First-principles data

hybrid DFT (HSE06) gives ScAl4N5 [Immm] a lattice constant a of 2.909 Å, a lattice constant b of 4.193 Å, a lattice constant c of 14.58 Å, a density of 4.161 g/cm³, a mean distance to the nearest neighbour of 2.022 Å and a mean distance from Sc to its 6 nearest neighbours of 2.139 Å.
When CsAg3Se2 (C2/m) is measured, the volume is 26.02 Å³/atom (diffraction). hybrid DFT (HSE06) predicts that CsAg<sub>3</sub>Se<sub>2</sub> [C2/m] has a volume of 27.0 Å³/atom.
hybrid DFT (HSE06) gives ZnSb2 [P43212] a computed widest gap near the Fermi level of 1.357 eV and a computed gap between filled and empty levels of 1.357 eV.
HISS gives the (010) surface of CoCu4Al5 [C2/m] (4.0 Å film) (remark: doubtful) a work function of 4.56 eV.
MS-PBEl predicts that the point defect Lu<sub>Mn</sub> in MnFe<sub>2</sub>Si [Fm-3m] (1 in 8) has a density of states within about 0.4 eV of the Fermi level of 0.461 states/eV per atom, a spin polarisation near the Fermi level of 70.45 %, a net spin moment of the cell of 19.99 μB and a largest spin moment on one atom of 2.681 μB.
DFT-PBEsol predicts that a (001) surface slab of Ti<sub>2</sub>NbGe<sub>6</sub> (about 14 Å thick ({0001} on the underlying hexagonal axes)) has a density of states within about 0.2 eV of the Fermi level of 0.704 states/eV per atom.
DFT-PBEsol predicts that La<sub>5</sub>GaAl<sub>2</sub> [I4/mcm] has a density of states within about 0.4 eV of the Fermi level of 1.081 states/eV per atom.
hybrid DFT (HSE06) predicts that the (10-10) surface of La4AuAg2Ga [R-3m] (7.6 Å film) (remark: doubtful: it includes the strain energy of another functional's geometry) has a surface energy of 0.91 J/m2.